DFT results

With r2SCAN+U, we obtain for Ba24CoV7O40 (Imm2) a heat of formation of -2.90 eV per atom.
Calculations on Ta2Mn3Ir (R-3m) with r2SCAN meta-GGA yield a heat of formation of -0.29 eV per atom.
With r2SCAN meta-GGA, we obtain for Ag3Al (#129) a heat of formation of 0.00 eV per atom.
With r2SCAN meta-GGA, we obtain for Sr3Al2Si2 (#71) an atomic volume of 28.0 Å3/atom. In the lab, it shows a volume of 26.64 Å³/atom (diffraction).